LuPt2Si2 [P4/nmm] / r2SCAN / cell volume per atom: 16.8 Å³ per atom [experiment: LuPt2Si2 (I4/mmm): volume = 16.67 Å³/atom (diffraction)]
F6NiRb2 [Fm-3m] / r²SCAN+U / cell volume per atom: 16.5 Å³ per atom [experiment: volume = 16.83 Å³/atom (diffraction)]
PbSe3Th [Pnma] / r²SCAN+rVV10 / cell volume per atom: 28.0 Å³ per atom
CoTiS2 [P-3m1] / r2SCAN / cell volume per atom: 15.8 Å³ per atom
orthorhombic AsCa3N / r²SCAN+rVV10 / cell volume per atom: 21.1 Å³ per atom [experiment: volume = 21.45 Å³/atom (diffraction)]
AsPb2Pd2 [Cmc2_1] / r²SCAN+rVV10 / cell volume per atom: 21.6 Å³ per atom
Hf2LiMgSn2 [P-4m2] / PBE / cell volume per atom: 21.1 Å³ per atom
HMgNi4Y4 [Imm2], NSP calculation / r2SCAN / cell volume per atom: 18.7 Å³ per atom
BaNbS3 [P6_3/mmc] / r2SCAN / cell volume per atom: 23.7 Å³ per atom
CaCo2Ge2 [I4/mmm], NSP calculation / PBE / cell volume per atom: 16.4 Å³ per atom
TbNi2B2C [I4/mmm] / r2SCAN / cell volume per atom: 10.8 Å³ per atom [experiment: volume = 10.96 Å³/atom (diffraction)]
HfIrPt [Pnma] / r2SCAN / cell volume per atom: 16.4 Å³ per atom
Ag [Fm-3m], no spin / r²SCAN+rVV10 / cell volume per atom: 16.9 Å³ per atom [experiment: Ag (Fm-3m): volume = 17.06 Å³/atom (diffraction)]
O25Rb26Si6 [P3] / r2SCAN / cell volume per atom: 21.7 Å³ per atom
Al2SeS [R3m] / rev-vdW-DF2 / cell volume per atom: 23.4 Å³ per atom
LiSbO2 [C2/c] / optB86b-vdW / cell volume per atom: 15.2 Å³ per atom
KLi5O3 [P4/nmm] / r²SCAN+rVV10 / cell volume per atom: 9.6 Å³ per atom
Pd3Tl [Pm-3m] / r2SCAN / cell volume per atom: 16.6 Å³ per atom [experiment: Pd3Tl (I4/mmm): volume = 16.11 Å³/atom (diffraction)]
PbNiO3 [R3c] / r²SCAN+U / cell volume per atom: 11.8 Å³ per atom
Cu3Eu2P4 [P-4m2] / r2SCAN / cell volume per atom: 17.1 Å³ per atom
Ba2LiLuSi2 [P-4m2] / r²SCAN+rVV10 / cell volume per atom: 28.7 Å³ per atom
Be15CaS16 [I-43m] / r2SCAN / cell volume per atom: 15.3 Å³ per atom
As4Cs6LaO16Sc [C2/m] / PBE0 / cell volume per atom: 19.0 Å³ per atom
BaTh2Ir3 [Cmcm] / PBE / cell volume per atom: 25.4 Å³ per atom
Ag3BaMg2 [I4/mmm] / r2SCAN / cell volume per atom: 26.4 Å³ per atom
AuBaSi [P2_13] / PBEsol / cell volume per atom: 25.6 Å³ per atom
Ba2PtSr [P3m1] / r²SCAN+rVV10 / cell volume per atom: 46.7 Å³ per atom
Al8He [Fm-3m] / r2SCAN / cell volume per atom: 15.6 Å³ per atom
1T-S2Ta / r²SCAN+rVV10 / cell volume per atom: 19.5 Å³ per atom [experiment: S2Ta (Fmm2): volume = 35.06 Å³/atom (diffraction)]
Be8Na5O11Rb [P-1] / r2SCAN / cell volume per atom: 10.7 Å³ per atom [experiment: volume = 10.89 Å³/atom (diffraction)]
PrRbSe2 [R-3m] / r²SCAN+rVV10 / cell volume per atom: 32.8 Å³ per atom [experiment: volume = 32.34 Å³/atom (153 K, diffraction)]
H2Na2O4Si [C2] / r2SCAN / cell volume per atom: 10.2 Å³ per atom